Simulation summary

AM05 predicts that Ca2N2H in C2/c has a calculated Eg of 0.00 eV.
r²SCANh gives Ca2SiS4 in Ama2 a calculated Eg of 4.22 eV.
TASK predicts that InAl2BN4 in P-42m, no. 111 has a calculated Eg of 3.05 eV.
hybrid DFT (HSE06) gives Ni5Li in P4/mmm, no. 123 a calculated Eg of 0.00 eV.
hybrid DFT (HSE06) predicts that CaNi2P4 in I4/mmm, no. 139 has a calculated Eg of 0.00 eV.
HISS gives CsCl-type PdAl (-1.2% biaxial strain in the (001) plane) a calculated Eg of 0.00 eV.
HSE03+SOC gives TiTaCr4 in F-43m, no. 216 (+1% biaxial strain in the (110) plane) a calculated Eg of 0.00 eV.
DFT (r2SCAN) gives SrMoO4 in Cmcm, no. 63 a calculated Eg of 4.38 eV.
DFT (r2SCAN) predicts that ordered In0.5Al0.5P in P-4m2, no. 115 (+3% biaxial strain in the (100) plane, other dimensions held) has a calculated Eg of 1.53 eV. When In0.5Al0.5P (alloy, F-43m) is measured, the smallest direct gap is 2.61 eV (film, 6e+17 carriers per cm³, p-type cladding layer in laser structure, photoreflectance).
DFT (r2SCAN) gives HfNb2N in P4/nmm (+1% biaxial strain in the (001) plane) a calculated Eg of 0.00 eV.
hybrid DFT (HSE06) predicts that rock-salt InP (-1.5% uniaxial strain along [111]) has a calculated Eg of 0.00 eV. When unstrained InP (sphalerite, F-43m) is measured, the band gap is 1.35 eV (at Γ).
hybrid DFT (HSE06) predicts that Ag8SF6 in R-3, no. 148 (+0.5% biaxial strain in the (10-10) plane) has a calculated Eg of 1.12 eV.
SCAN+rVV10 gives ordered Sc0.75In0.25N in Pmmm, no. 47 (-2.4% biaxial strain in the (010) plane) a calculated Eg of 1.08 eV.
vdW-DF2 gives Lu2Sc2InN5 in R3m, no. 160 a calculated Eg of 0.69 eV.
HISS predicts that Pt2PdCu3 in P4/mmm, no. 123 has a calculated Eg of 0.00 eV.
HSE12 predicts that SrPdP in I4_1md, no. 109 has a calculated Eg of 0.00 eV.
hybrid DFT (HSE06) gives AgSb3O6 in P2/m (on the lattice of AgBi3O6) (remark: doubtful) a calculated Eg of 0.29 eV.
r²SCAN-L gives ordered Sr0.5Ca0.5I2 in P2/m, no. 10 (+2% biaxial strain in the (100) plane) a calculated Eg of 3.91 eV.
HSEsol predicts that RbTaAs2 in I-42d, no. 122 (on the lattice of KTaAs2) has a calculated Eg of 0.80 eV.
HSE06+D3(BJ) gives SOI2 in P2_1/m, no. 11 (on the lattice of SOBr2) a calculated Eg of 1.65 eV.
hybrid DFT (HSE06) predicts that Mg2GeSe4 in Fd-3m, no. 227 (at 1.5 GPa) has a calculated Eg of 0.24 eV. Experiment gives Mg2GeSe4 (orthorhombic, Pnma) at ambient pressure a band gap of 2.02 eV (single crystal).
HSEsol+SOC gives TiTaZn4 in P4/mmm, no. 123 a calculated Eg of 0.00 eV.
vdW-DF gives AlB2-type MnB2 a calculated Eg of 0.00 eV. Experimentally, it has a band gap of 0 eV (a metal, no gap).
hybrid DFT (HSE06) predicts that rhombohedral BN (at 1.5 GPa) has a calculated Eg of 5.29 eV. Experimentally, BN (3-layer polytype, R3m) at ambient pressure has an optical gap of 5.95 eV (8 K, micro-photoluminescence).